According to r2SCAN, PtPd₂Te₂ in Ibam has a DOS at the Fermi level (SOC included) of 0.67 per eV per atom. According to r2SCAN, Au₄Mg₂Ba₃ in C2/m has an atomic volume of 29.3 Å^3/atom. At the HSE06 level, Ni₅VP₆O₂₄ in R3 shows a theoretical smallest direct band-gap energy Eg,dir of 0.85 eV. At the r2SCAN+U level, KFe(SO4)2 in C2/m shows a CBM effective mass of 36.00 m₀. At the r2SCAN level, Ca2Mg3Pt2 in C2/m shows a calcium 3d density of states at the Fermi energy per eV per calcium atom of 0.45 and a platinum 5d density of states at the Fermi energy per eV per platinum atom of 0.14. According to r2SCAN+rVV10, Nb₃TaSe₈ in Pm has an energy above hull (E_hull) of 0.0 meV/atom, an E_coh per atom of 5.18 eV/atom, a density of 6.74 g/cm3 and a formation energy with SOC of -0.993 eV/atom. At the HSE06 level, TiZrO₄ in I4₁/a shows a theoretical smallest direct band-gap energy Eg,dir of 5.02 eV and a theoretical Eg^SOC of 4.88 eV. Experimentally, TiZrO4 (alloy, Pbcn) has a band gap of 3.65 eV (diffuse reflectance at room temperature). At the r2SCAN level, Ba₉Ge₃N₂ in P-3m1 shows a real dielectric function ε1(633 nm) of 10 and an imaginary part of the relative permittivity at 633 nm of 13. At the r2SCAN level, Th₂FeLaN₅ in I4/mcm shows a net magnetization of 0.00 μB per atom. At the r2SCAN level, InPdPu in P6₃/mmc shows a plasma frequency of 2.87 eV, a vF,rms of 2.83 ×10⁵ m/s, a ρ0λ product of 19.0 ×10⁻¹⁶ Ω m², a minimum plasma energy ħω_p of 2.72 eV, a maximum plasma frequency of 3.15 eV and a resistivity × MFP along the best axis of 16.0 ×10⁻¹⁶ Ω m². According to r2SCAN, Hf3Pt2Al4 in C2/m has a real dielectric function ε1(633 nm) of 3.3 and an imaginary part of the relative permittivity at 633 nm of 19. At the r2SCAN level, Au₂Fe₃ in I4/mmm shows a plasma frequency of 6.61 eV, a vF,rms of 7.33 ×10⁵ m/s, a ρ0λ product of 10.2 ×10⁻¹⁶ Ω m², a minimum plasma energy ħω_p of 6.16 eV, a maximum plasma frequency of 6.82 eV and a resistivity × MFP along the best axis of 8.90 ×10⁻¹⁶ Ω m². According to r2SCAN, Zn₂Cu₄VSc in P4/mmm has a logarithmic derivative of the magnetic moment with respect to volume of 2.35 and a bulk modulus of 123 GPa. According to r2SCAN, Ti6CoGe2 in P-62m has a first-neighbor distance r(Ti–Co) of 2.39 Å and a first-neighbor distance r(Ti–Ge) of 2.70 Å. At the r2SCAN level, RhPt3Al2 in Pmc21 shows an E_form of -0.87 eV/atom. At the r2SCAN level, FeSi-type GaPt shows an abs. cross section per particle volume (small sphere in water, 400–700 nm) of 11 μm²/μm³ and an abs. cross section per particle volume (small sphere in water, 700–1350 nm) of 4.0 μm²/μm³. At the r2SCAN+rVV10 level, ScSb₃Te₆ in R-3m shows a 3d-projected electron count per Sc site in the occupied bands of 1.6, a normalized first moment of the occupied Sc 3d projected density of states about the VBM of -2.17 eV, a 5s-projected electron count per Sb site in the occupied bands of 1.9, a normalized first moment of the occupied Sb 5s projected density of states about the VBM of -8.78 eV, a 5p-projected electron count per Sb site in the occupied bands of 2.7 and a 5s-projected electron count per Te site in the occupied bands of 1.9. According to r2SCAN, LaZn3N3 in P63/mmc has a B/G of 1.87, a speed of sound (longitudinal) of 5.92 km/s, a S-wave velocity VS of 3.31 km/s, an average sound velocity of 3.68 km/s, a θ_Debye of 462 K and a minimum lattice thermal conductivity of 1.2 W m⁻¹ K⁻¹. According to r2SCAN+rVV10, RbVCl6 in C2/m has an energy above hull (E_hull) of 51 meV/atom, an E_coh per atom of 3.24 eV/atom and a density of 2.61 g/cm3. At the r2SCAN level, Ca3Pd2In3Ge in P-62m shows a plasma frequency of 3.59 eV, a vF,rms of 6.04 ×10⁵ m/s, a ρ0λ product of 24.8 ×10⁻¹⁶ Ω m², a minimum plasma energy ħω_p of 3.53 eV, a maximum plasma frequency of 3.71 eV and a resistivity × MFP along the best axis of 23.7 ×10⁻¹⁶ Ω m². At the r2SCAN level, Li5Au6Sn in Immm shows an interband part of Im ε(ω) at a photon energy of 0.5 eV of 112, an interband part of Im ε(ω) at a photon energy of 0.75 eV of 60, an interband part of Im ε(ω) at a photon energy of 1 eV of 47, an interband part of Im ε(ω) at a photon energy of 1.25 eV of 46, an interband part of Im ε(ω) at a photon energy of 1.5 eV of 33 and an interband part of Im ε(ω) at a photon energy of 2 eV of 19. At the r2SCAN+rVV10 level, CsAgCmSe₃ in Cmcm shows a silver 4d density of states at the Fermi energy per eV per silver atom of 0.40, a N_6d(EF) of curium in states/(eV·Cm atom) of 0.097, a N_5f(EF) of curium in states/(eV·Cm atom) of 0.18 and a selenium 4p density of states at the Fermi energy per eV per selenium atom of 0.87. At the r2SCAN level, TiNaRbF₆ in P312 shows an effective mass of holes in the c direction of 30 m₀. According to r2SCAN, AgZr₂Sc₂ in I4/mmm has an abs. cross section per particle volume (small sphere in water, 400–700 nm) of 20 μm²/μm³ and an abs. cross section per particle volume (small sphere in water, 700–1350 nm) of 4.9 μm²/μm³.